Calculated properties

We ran r2SCAN+U on Mn2O6Ti in C2/m, monoclinic and found that its calculated density is 4.58 g/cm³.
We ran DFT-r2SCAN on orthorhombic LaO3Rh and found that its calculated density is 7.68 g/cm³, its decomposition energy ΔEd (compound minus competing phases) is -70 meV per atom and its energy of cohesion is 5.97 eV atom⁻¹. In experiments on it, the density is 7.866 g/cm³ (perovskite, from unit-cell volume).
When B2FeNi in I4_1md, tetragonal is calculated with DFT-r2SCAN, the G is 143 GPa and the Young's modulus (Y) is 359 GPa.
We ran r2SCAN+rVV10 on FK3Mo6Te6 in P-6m2, hexagonal and found that its calculated density is 5.18 g/cm³ and its energy of cohesion is 4.23 eV atom⁻¹.
We ran r2SCAN+rVV10 on CdK2Pb in Cmcm, orthorhombic and found that its formation energy is -0.25 eV atom⁻¹.
When B4ScW3 in Pmm2, orthorhombic is calculated with DFT-r2SCAN, the formation energy is -0.51 eV atom⁻¹.
When cotunnite-type O2Zr in Pnma, orthorhombic is calculated with DFT-HSE06, the calculated minimum direct band gap is 4.41 eV. When O2Zr (monoclinic, P21/c) is measured, the smallest direct gap is 5.3 eV (electron energy loss spectroscopy).
When C4O2S4 in P2_1/c, monoclinic is calculated with r2SCAN+D4, the E_latt is 96.4 kJ/mol.
When Bi4Fe2Mn2O11 in P1, triclinic (element: Mn) is calculated with PBEsol+U+V, the average U value from linear response theory is 7.16 eV, the average metal–ligand intersite Hubbard V from linear response is 0.88 eV and the d-state share of the valence band edge calculated with PBEsol+U+V is 33 %.
When FeMn4Sb4 in P6_3/mmc, hexagonal is calculated with DFT-r2SCAN, the total magnetic moment per atom is 1.88 μB per atom.
We ran r2SCAN+U on F6K2NiPd in P4/mmm, tetragonal and found that its calculated density is 4.16 g/cm³ and its decomposition energy ΔEd (compound minus competing phases) is 11 meV per atom.
We ran DFT-r2SCAN on As3Cr3Cs in P2_1/m, monoclinic (ISPIN = 1) and found that its calculated E_gap is 0.00 eV.
When BeN2W in P6_3mc, hexagonal is calculated with r2SCANh, the formation energy is -0.91 eV atom⁻¹.
We ran DFT-PBEsol on CuGa3Nd in I4mm, tetragonal and found that its average volume per atom is 18.0 Å³ per atom. Experimentally, CuGa3Nd (I4mm) has a volume of 18.39 Å³/atom (293 K, diffraction).
When CaBi2Te4 in R-3m is calculated with r2SCAN+rVV10, the total magnetic moment per atom is 0.00 μB per atom.
When Br3LiPb in R3c, rhombohedral (gap: HSE06, wavelength: 589, thickness: 500) is calculated with PBE with spin-orbit coupling, by independent particles and with the shift to HSE06's gap, at 589 nm, the refractive index at 589 nm including spin-orbit coupling (for photon energies below the direct gap) is 2.32 and the optical birefringence at λ = 589 nm (spin-orbit interaction included, provided ħω is below the direct bandgap) is 0.081.
We ran r2SCAN+U on Co3O6Te in C2/c, monoclinic and found that its highest magnetic moment on any atom is 2.61 Bohr magnetons, its saturation magnetization is 0.00 T and its lowest energy among non-FM spin configurations, referenced to FM is -10 meV per magnetic atom. Measurements on Co3O6Te (R3) find an ordered moment of 2.87 μB (for Co, 1.5 K, neutron powder diffraction).
When Cs4MnS4Sr in I222, orthorhombic is calculated with DFT-PBE, the highest magnetic moment on any atom is 4.05 Bohr magnetons, the saturation magnetization is 0.00 T and the lowest energy among non-FM spin configurations, referenced to FM is -2 meV per magnetic atom.
When GdGeMn2Si in I4mm, tetragonal is calculated with DFT-r2SCAN, the formation energy is -0.59 eV atom⁻¹.
When hexagonal O3TiZn is calculated with DFT-r2SCAN, the optical dielectric constant calculated with r2SCAN is 5.32.
When ice XI (H2O) is calculated with DFT-r2SCAN, the calculated E_gap is 6.17 eV. Experiment gives H2O (ice, P63/mmc) an optical gap of 7.4 eV (ultraviolet absorption edge).
We ran DFT-r2SCAN on CdIn2Zr4 in Cmmm, orthorhombic and found that its average volume per atom is 21.9 Å³ per atom.
When ordered Se2I0.5Br0.5 in P1, triclinic is calculated with rev-vdW-DF2, the formation energy is 0.00 eV atom⁻¹.
We ran DFT-r2SCAN on AlLa2MoO6 in P2_1/c, monoclinic and found that its total magnetic moment per atom is 0.00 μB per atom.